Computed values

perovskite barium zirconium sulfide (Pnma), start: r²SCAN by G0W0@r²SCAN => minimum direct G0W0 band gap (r2SCAN starting point) 1.91 eV, minimum direct gap minus fundamental gap from G0W0 on top of r2SCAN 0.00 eV [measured: band gap = 1.92 eV (single crystal, 295 K, band-to-band photoluminescence)]
Cs7GeAs7S15 (P1) by r²SCAN+rVV10 => crystal density 3.52 g/cm^3, energy above the convex hull of competing phases 39 meV/atom, cohesive energy of the solid 3.34 eV atom⁻¹
Ba2CaZrH2O4 (P4/mbm) by HSEsol => average volume per atom 15 Å3/atom
Sc3NbP4 (100) (Pm-3m) by r²SCAN => specific surface energy 0.7 J/m^2